formula	symmetry	method	volume per atom [Å^3/atom]	experiment
monoclinic Li2SnS3	Cc	PBEsol	22	Li2SnS3 (C2/c): volume = 18.06 Å³/atom (296 K, diffraction)